{"formula": "potassium fluoride KF", "sg": "Fm-3m", "expt.": "volume 19.11 Å³/atom (diffraction)", "xc": "DFT-PBE", "average volume per atom [Å³ per atom]": 19.8}
{"formula": "rock-salt RbCl", "expt.": "bulk modulus 15.6 GPa (ultrasonic)", "xc": "revPBE", "incompressibility [GPa]": 11}
{"formula": "BiTeCl", "sg": "P6_3mc", "expt.": "formation enthalpy -165.2 kJ/mol (298 K, from decomposition vapour pressure data)", "xc": "r2SCAN+D3", "formation energy [eV atom⁻¹]": -0.71}
{"formula": "chromium gallium carbide Cr2GaC", "sg": "P6_3/mmc", "xc": "LAK", "average volume per atom [Å³ per atom]": 12.4}